First-principles data

LuO<sub>3</sub>Y (P3m1, no. 156), P3m1 configuration, 17% heteroatomic pairs; PBE; density 7.708 g/cc; mean nearest-neighbor separation 2.260 angstrom; cell parameter a 3.637 angstrom; c-axis lattice parameter 17.59 angstrom
CoFePt<sub>2</sub> (Cmmm, no. 65); r²SCAN; cell parameter a 5.418 angstrom; b 29.77 angstrom; c-axis lattice parameter 2.707 angstrom; density 15.36 g/cc; mean nearest-neighbor separation 2.662 angstrom; shortest Fe nearest-neighbour distance 2.667 angstrom
Sb<sub>2</sub>Te<sub>3</sub> (Pnma, no. 62); PET-OMAD-S+D3(BJ) (machine-learned potential); bulk modulus 37 GPa [experiment: Sb2Te3 (R-3m): bulk modulus 44.8 GPa (single crystal)]
famatinite-type AsCu<sub>3</sub>Se<sub>4</sub>, P = 1.5 GPa; LDA; cell parameter a 5.452 angstrom; c-axis lattice parameter 10.79 angstrom; density 6.020 g/cc; mean nearest-neighbor separation 2.337 angstrom; shortest As nearest-neighbour distance 2.439 angstrom; maximum first-shell As–neighbour separation r<sub>max</sub> 2.439 angstrom [experiment: AsCu3Se4 (I-42m) at ambient pressure: a = 5.57, c = 10.957 Å (298 K), density 5.74 g/cm³ (298 K, pycnometric)]
CrWN2 (Pmm2), +1% uniaxial strain along [010]; PBE; mean atomic volume 9 Å³/atom
Sr2CuO2Br2 (I4/mmm), +2.25% uniaxial strain along [001], other dimensions held; r²SCAN+D3(BJ); density of states within about 0.2 eV of the Fermi energy 0.120 states/eV per atom; strain energy 0.632 meV atom⁻¹; longitudinal stress in uniaxial tension (+) or compression (−) 0.566 GPa
HfZrTiN3 (I4mm); PBE; density of states within about 0.2 eV of the Fermi energy 0.346 states/eV per atom
CaHf<sub>2</sub>O<sub>6</sub>Sr (P4/mmm, no. 123); PBEsol (remark: doubtful); directionally averaged hole effective mass (harmonic mean) 1.232 m₀
O<sub>6</sub>Pb<sub>2</sub>SnZr (Pmm2, no. 25); PBE; mean atomic volume 15 Å³/atom
Nb<sub>2</sub>S<sub>3</sub>Se (P3m1, no. 156); PBE+D3(BJ); bulk modulus 55 GPa
cubic S<sub>2</sub>Ti; PBE+D3(BJ); bulk modulus 56 GPa [experiment: S2Ti (P-3m1): bulk modulus 45.9 GPa (by x-ray diffraction under pressure)]
AsBInP (Pmm2, no. 25); LDA; density of states within about 0.4 eV of the Fermi energy 0.131 states/eV per atom; configurational energy (Pm ordering taken as zero) -2.344 meV atom⁻¹
RbVBr3 (P63/mmc); PBEsol (remark: doubtful: the run may have ended in a false, metastable or unconverged electronic or spin state); maximum local spin moment 2.176 Bohr magnetons [experiment: ordered moment 1.53 μB (for V, neutron diffraction)]
As<sub>4</sub>CdMg<sub>4</sub>Zn (Pm, no. 6), -0.5% (100) biaxial strain; PBE; directionally averaged hole effective mass (harmonic mean) 0.272 m₀
Mo<sub>3</sub>W (P4/mmm, no. 123), +1.5% equibiaxial strain in (001), other strain components zero; MACE-MPA-0 (machine-learned potential); strain energy 15.80 meV atom⁻¹; avg. in-plane stress (+ = tension) 10.25 GPa
B<sub>4</sub>Cr<sub>3</sub>Ga (Pmmm, no. 47); PBE+rVV10L; density of states within about 0.2 eV of the Fermi energy 0.568 states/eV per atom
C<sub>3</sub>Ta<sub>2</sub>Zr (C2/m, no. 12), +2.25% (001) biaxial strain; PBEsol; cell parameter a 16.93 angstrom; b 3.262 angstrom; c-axis lattice parameter 5.461 angstrom; density 11.47 g/cc; mean nearest-neighbor separation 2.257 angstrom; shortest Ta nearest-neighbour distance 2.237 angstrom
rock-salt ZrO (Fm-3m); revPBE; formation energy per atom -2.1 eV/atom
CSiSnV (Pmm2, no. 25); LDA (remark: not the ground state); spin polarization near E<sub>F</sub> -9.46 %; maximum local spin moment 0.631 Bohr magnetons
AlN, uniaxial strain ε = -1.5% along [11-20]; revPBE+D3; directionally averaged hole effective mass (harmonic mean) 0.730 m₀
Na2MnFeF6 (C2/m); r²SCAN (remark: not the ground state); maximum local spin moment 4.272 Bohr magnetons
C<sub>3</sub>NbTaV (P-3m1, no. 164), P-3m1 configuration, 0% heteroatomic pairs; PET-MAD-S 1.6 (machine-learned potential); mean atomic volume 10 Å³/atom
Ag<sub>3</sub>Ni<sub>2</sub> (P-3m1, no. 164); PBE; mean atomic volume 16 Å³/atom
Al<sub>2</sub>SSe (P-6m2, no. 187), -3.6% equibiaxial strain in (0001), other strain components zero; HSE06@PBE; calculated E<sub>gap</sub> 2.1 eV
Co<sub>2</sub>Fe<sub>3</sub>MnNi<sub>2</sub> (Fmmm, no. 69); PBE; net magnetic moment μ 2.0 Bohr magnetons per atom
LaLuO<sub>6</sub>Sc<sub>2</sub> (P-3m1, no. 164); AM05; electron effective mass m* 0.92 m₀
AsNb (P-6m2, no. 187); WC; calculated E<sub>gap</sub> 0.0 eV [experiment: AsNb (I41md): band gap 0 eV (metallic, no gap)]
CdInO<sub>4</sub>Sc (R3m, no. 160); RPBE; calculated minimum direct band gap 1.357 eV
GeSb<sub>2</sub>Se<sub>2</sub>Te<sub>2</sub>, 2D slab; LDA (remark: doubtful); VBM depth below vacuum 4.7 eV
CdZnSc4O8 (F-43m); PBEsol; mean atomic volume 12 Å³/atom
BiSbSeTe<sub>2</sub>, 2D slab; MACE-MPA-0 (machine-learned potential); mean 2D Young's modulus 45.69 N/m
Si<sub>5</sub>Sn<sub>3</sub> (R3m, no. 160); SevenNet-0 (machine-learned potential); C<sub>44</sub> 18.41 GPa